{"formula": "VRu3Si2", "sg": "P4/mmm", "xc": "DFT (PBEsol)", "remark": "doubtful", "largest on-site spin moment [μ_B]": 0.147}
{"formula": "Nb5Cu4Si4", "sg": "I4/m", "case": "Ge substituting for Si, 1 in every 12 substituted", "xc": "r2SCAN meta-GGA", "lattice parameter a [Å]": 10.19, "unit-cell edge length c [Å]": 3.599, "average distance from the impurity site to the 9 nearest atoms [Å]": 2.589, "relative change in volume per atom [%]": 0.404}
{"formula": "GaAl4Sb5", "sg": "I-4m2", "case": "(100) slab, film thickness 6.5 Å", "xc": "HSE03", "ionisation energy [eV]": 5.13}
{"formula": "CaAgF3", "sg": "R3c", "xc": "SevenNet-l3i5 (machine-learned potential)", "remark": "without LO-TO splitting", "maximum zone-center phonon frequency (no LO-TO splitting) [cm⁻¹]": 377}
{"formula": "AuCu3Al2", "sg": "I4_1/amd", "case": "(001) slab, film thickness 17.2 Å", "xc": "DFT (PBEsol)", "WF [eV]": 4.63}
{"formula": "Mg5Au6Ga", "sg": "C2/m", "case": "neutral antisite Mg on the Au sublattice (next to 6 Au, 1 Ga and 7 Mg), pure-element reservoirs, 24-atom supercell", "xc": "HSE06 hybrid DFT", "remark": "doubtful: it includes the strain energy of another functional's geometry", "formation energy [eV]": 0.73}
{"formula": "RhTeCl", "sg": "C2/m", "case": "two-dimensional structure, 3-layer stack", "xc": "optB88-vdW", "calculated Eg [eV]": 0.83, "measured": "bulk RhTeCl (C2/m): band gap 0.7 eV (295 K, transmission EELS excitation onset)"}
{"formula": "Ti3Te2Se2", "sg": "Pm", "xc": "MACE-MPA-0 (machine-learned potential)", "Hill shear modulus [GPa]": 31.56, "Young's modulus (Voigt–Reuss–Hill average) [GPa]": 77.23, "VRH Poisson's ratio": 0.224}
{"formula": "Ti8ZnSb2", "sg": "P-1", "case": "neutral Ti vacancy defect (site 3 of 4), supercell of 33 atoms", "xc": "MS-PBEl", "remark": "doubtful: the average over energy may be far from the value at the Fermi level itself, and can even change the other way", "density of states within about 0.4 eV of the Fermi energy [states/eV per atom]": 1.108}
{"formula": "Sr2NiH5", "sg": "I4mm", "case": "(100) surface, 10.3 Å film", "xc": "HSE06 hybrid DFT", "calculated Eg [eV]": 0.00}
{"formula": "Ga5As3Sb2", "sg": "I-4m2", "case": "neutral Sb vacancy defect, pure-element reservoirs, 30-atom supercell", "xc": "DFT-LDA", "formation energy [eV]": 2.75}
{"formula": "Pd3CuZn", "sg": "Cmcm", "xc": "optPBE-vdW", "density of states within about 0.4 eV of the Fermi energy [states/eV per atom]": 0.531}
{"formula": "In3Ga3Al2P2As6", "sg": "C2", "xc": "r2SCAN meta-GGA", "volume [Å^3/atom]": 24.1}
{"formula": "Sc2HfRh9", "sg": "P4/mmm", "case": "Lu substituting for Sc, 1 in every 8 substituted", "xc": "r²SCAN+SOC", "remark": "doubtful: it includes the strain energy of another functional's geometry", "ΔE_sub [eV]": 0.27}
{"formula": "NaTl2AlF6", "sg": "Fm-3m", "xc": "DD-RSH-CAM", "calculated maximum bandgap in the neighbourhood of the Fermi energy [eV]": 7.430, "calculated HOMO-LUMO gap [eV]": 7.430}
{"formula": "orthorhombic lead chloride", "case": "Tl substituting for Pb, 1 in every 8 substituted", "xc": "r²SCAN+rVV10", "net μ_spin per cell [μ_B]": 1, "largest on-site spin moment [μ_B]": 0.272}